First-principles data

Q: What does r2SCAN give for an isolated sheet of monoclinic NbW₂MoS₈ in Pm, no. 6 (number of layers: 1)?
A: The mean density of states in a window of roughly ±0.2 eV centred on EF is 0.273 states/eV per atom.

Q: What does r2SCAN give for the rhombohedral Sc₂In₂S (112̄0) surface in R3̄m, no. 166 (7.0 Å thick film) (remark: doubtful)?
A: The mean density of states in a window of roughly ±0.2 eV centred on EF is 0.614 states/eV per atom.

Task: estimate the HSE06 result for Nb at the vanadium position in palmierite-type Sr₃V₂O₈ (1 out of 4).
Answer: calculated maximum gap around the Fermi energy 5.314 eV and calculated ε(lowest unoccupied) − ε(highest occupied) 5.314 eV
When undoped Sr3V2O8 (R-3m) is measured, the band gap is 3.45 eV (powder, 295 K, UV-visible diffuse reflectance).

Q: What does PBEsol give for tetragonal Ti₃W₂Zn in P4/mmm, no. 123?
A: The cell volume per atom is 15.5 Å^3/atom.

Task: estimate the PBEsol result for Cr at the Si position (9-fold site) in orthorhombic Ta₅Si₃ in Fmmm, no. 69 (1 out of 12).
Answer: mean density of states in a window of roughly ±0.4 eV centred on EF 0.456 states/eV per atom

Q: What does HSE06 give for a neutral O monovacancy (2-fold site) in tetragonal ScAgCr₂O₈ in I4̄m2, no. 119 (36-site supercell)?
A: The calculated ε(lowest unoccupied) − ε(highest occupied) is 1.990 eV, the net spin magnetic moment per cell is 2 μ_B and the maximum atom-resolved spin moment is 0.857 μ_B.

Q: What does vdW-DF2 give for TiRu2Si in Fm-3m?
A: The G_Hill is 106.4 GPa, the Young's modulus (Voigt–Reuss–Hill average) is 272.0 GPa, the elastic stiffness c11 is 378.8 GPa, the elastic stiffness c12 is 117.0 GPa, the elastic stiffness c44 is 92.64 GPa and the ν (Hill average) is 0.278.

Q: What does r2SCAN give for a neutral Ga-on-Zn antisite (14-fold site) in Pd4Zn2GaSn in P4/mmm (32-atom cell) (remark: doubtful: the average over energy may be far from the value at the Fermi level itself, and can even change the other way)?
A: The mean density of states in a window of roughly ±0.4 eV centred on EF is 0.357 states/eV per atom.

Task: estimate the vdW-DF2 result for the hexagonal YSeF (112̄0) surface in P6₃/mmc, no. 194 (7.9 Å thick film).
Answer: ionization potential (IP) 5.88 eV

Task: estimate the HSE06 result for tetragonal CsRbCa₂Bi₂ in P4mm, no. 99.
Answer: calculated maximum gap around the Fermi energy 1.451 eV and calculated ε(lowest unoccupied) − ε(highest occupied) 1.451 eV

Q: What does SevenNet-l3i5 (machine-learned potential) give for orthorhombic Li₆Be₃Si₂Ge in Imm2, no. 44?
A: The G_Hill is 27.68 GPa, the Young's modulus (Voigt–Reuss–Hill average) is 72.90 GPa, the largest normal-mode wavenumber at the simulation cell's Brillouin-zone center is 463.1 1/cm, the ΔE_mix vs. F4̄3m Li₂BeSi and F4̄3m Li₂BeGe is -4.845 meV per atom, the ν (Hill average) is 0.317 and the polycrystalline longitudinal sound velocity is 6.771 km/s.

Task: estimate the r2SCAN+rVV10 result for the orthorhombic NiSi₂P₃ (100) surface in Imm2, no. 44 (7.0 Å thick film) (remark: doubtful: it includes the strain energy of another functional's geometry).
Answer: surface energy per unit area 1.18 J m⁻²

Q: What does r2SCAN give for a thin (100)-oriented layer of Y₂HfGa₂ (approximately 14 Å thick, indexed in the unit cell of the ordered structure)?
A: The mean density of states in a window of roughly ±0.2 eV centred on EF is 0.959 states/eV per atom.

Q: What does LAK give for Al at the Si position (site 1 of 10) in trigonal SnSi₅ in P3m1, no. 156 (1 out of 30)?
A: The mean density of states in a window of roughly ±0.4 eV centred on EF is 0.061 states/eV per atom.

Q: What does PBEsol give for a neutral Ti interstitial in NaZr2TiF11 in C2/m (30-atom cell, from the pure elements)?
A: The E_form is 2.92 eV.

Task: estimate the PBEsol result for tetragonal Y₄HfC₅ in I4/m, no. 87.
Answer: E_form -0.21 eV atom⁻¹

Q: What does PBEsol give for Sb at the Al position in tetragonal NiAl₂O₄ in I4₁/amd, no. 141 (1 out of 8)?
A: The mean density of states in a window of roughly ±0.4 eV centred on EF is 0.399 states/eV per atom, the spin polarization around the Fermi energy is -99.13 %, the net spin magnetic moment per cell is 6 μ_B and the maximum atom-resolved spin moment is 1.310 μ_B.

Q: What does HSE06 give for the hexagonal Zr₄SnC₂Se (112̄0) surface in P6̄m2, no. 187 (6.8 Å thick film)?
A: The vacuum work function is 3.17 eV.

Q: What does PBEsol give for Cu at the Ir position (next to 8 Ir and 4 Ru) in tetragonal RuIr₃ in P4/mmm, no. 123 (1 out of 24)?
A: The ΔE_sub is 0.75 eV.

Q: What does r2SCAN+D3(BJ)-ATM give for Pd at the Si position in monoclinic Ti₃SiO₈ in P2/m, no. 10 (1 out of 4)?
A: The ΔE_sub is 6.68 eV.

Task: estimate the PET-MAD-S 1.6 (machine-learned potential) result for Mg2C in Fm-3m.
Answer: cell volume per atom 13.4 Å^3/atom

Task: estimate the r2SCAN result for the (11-20) surface of RbZnP in P63/mmc (8.1 Å film).
Answer: surface energy per unit area 0.46 J m⁻²

Task: estimate the r2SCAN result for a neutral interstitial H atom in cubic Zr₇Te in Fm3̄m, no. 225 (32-atom cell, Zr-rich growth conditions).
Answer: E_form -0.53 eV

Task: estimate the WC result for Se at the Si position (site 2 of 2) in 4H-SiC (1 out of 16).
Answer: calculated maximum gap around the Fermi energy 0.663 eV and calculated ε(lowest unoccupied) − ε(highest occupied) 0.000 eV
Measurements on undoped SiC (4H, P63mc) find a band gap of 3.26 eV (indirect).

Q: What does SevenNet-0 (machine-learned potential) give for tetragonal MgLaPd₂Al in P4/nmm, no. 129?
A: The cell volume per atom is 20.7 Å^3/atom.

Q: What does MACE-MPA-0 (machine-learned potential) give for neutral vanadium on the S site (4-fold site) in cubic V₄PS₈ in F4̄3m, no. 216 (26-atom supercell, referenced to the pure elements)?
A: The E_form is 1.30 eV.

Task: estimate the PBEsol result for a neutral H interstitial in MnPd2Au in P4/mmm (32-atom cell).
Answer: mean density of states in a window of roughly ±0.4 eV centred on EF 0.372 states/eV per atom, spin polarization around the Fermi energy 23.79 %, net spin magnetic moment per cell 35.21 μ_B and maximum atom-resolved spin moment 4.003 μ_B

Q: What does LDA give for a neutral Si interstitial in tetragonal Y₂Ir₄GeSi₃ in P4̄m2, no. 115 (30-site supercell)?
A: The mean density of states in a window of roughly ±0.4 eV centred on EF is 0.406 states/eV per atom.

Q: What does r2SCAN give for tetragonal La₂SnPbO₂ in P4mm, no. 99 (remark: doubtful)?
A: The mean density of states in a window of roughly ±0.4 eV centred on EF is 0.239 states/eV per atom.

Q: What does HSE06 give for monoclinic Na₂Li₂ZrS₄ in C2/m, no. 12?
A: The avg. distance from S to its 3 NNs is 2.469 Å.

Task: estimate the r2SCAN+rVV10 result for Si at the Ge position (next to 6 Fe and 3 Mn) in trigonal MnFeGe in P31m, no. 157 (1 out of 9).
Answer: mean density of states in a window of roughly ±0.4 eV centred on EF 0.541 states/eV per atom, spin polarization around the Fermi energy -62.45 %, net spin magnetic moment per cell 46.72 μ_B and maximum atom-resolved spin moment 3.397 μ_B

Task: estimate the r2SCAN result for the (110) surface of V4MnAl in P4/mmm (4.2 Å film).
Answer: mean density of states in a window of roughly ±0.2 eV centred on EF 1.558 states/eV per atom